Simulation summary

compound, symmetry, case, functional, work function [eV], expt.
(032)-oriented Zn₅Pt₆Mn surface, Cmmm, -, r2SCAN, 4.72, -
(114)-oriented Al₂CaSi₂ surface, I4/mmm, -, r2SCAN, 3.52, -
(112)-oriented GaZnAg₆ surface, P4/mmm, -, r2SCAN, 4.51, -
(120)-oriented Zr₅Te₄ surface, I4/m, -, r2SCAN, 3.53, -
(112̄0)-oriented Ta₅Si₃B surface, P6₃/mcm, -, r2SCAN, 4.51, -
ScNiRu, Imma, "(001) surface, no spin", r2SCAN, 3.81, -
(101̄0)-oriented ordered Sc₄.₅In₁.₅N surface, P3̄m1, -, r²SCAN+rVV10, 3.63, -
(103)-oriented CaBe2Ge2-type Pd₂SrSb₂ surface, -, -, r²SCAN+rVV10, 3.99, -
(112)-oriented ZnNi₂La₂ surface, Immm, spin-paired calculation, r2SCAN, 2.82, -
(301)-oriented InDy₂Ge₂ surface, P4/mbm, -, r2SCAN, 3.84, -
(101̄)-oriented NbSc₅N₆ surface, C2/m, -, r2SCAN, 2.26, -
Nb6PtCu, Pm-3, (111) surface, r2SCAN, 3.85, -
(102)-oriented Al₂PdNi surface, P4/mmm, spin-paired calculation, r2SCAN, 4.82, -
(112)-oriented Sc₅O₂ surface, C2/c, -, r2SCAN, 3.30, -
RuB4, Pnnm, (101) surface, r²SCAN+rVV10, 4.70, -
(0001)-oriented Pb₃Sc₅ surface, P6₃/mcm, -, r²SCAN+rVV10, 2.99, -
(101)-oriented Ni₃Ca₂Si₅ surface, Ibam, spin-paired calculation, r2SCAN, 3.91, -
(110)-oriented alpha-MoSi₂ surface, -, -, r2SCAN, 4.09, MoSi2 (I4/mmm): work function = 4.73 eV
(112̄2)-oriented Pd₃Mg₂Y₃ surface, P6₃/mcm, -, r2SCAN, 3.34, -
Sr2Ga, Pnma, (101) surface, r²SCAN+rVV10, 2.47, -
(012)-oriented Cd₄PdSr surface, Pmma, -, r2SCAN, 3.43, -
LaNi2Si, Cmcm, "(130) surface, no spin", r2SCAN, 3.75, -
(011̄8)-oriented Al₂Li₃ surface, R3̄m, -, r2SCAN, 3.39, -
(201)-oriented SnSe₂ surface, I4/mcm, -, r²SCAN+rVV10, 5.07, "SnSe2 (1T (CdI2-type), P-3m1): work function = 5.35 eV (film, (001) face, UPS)"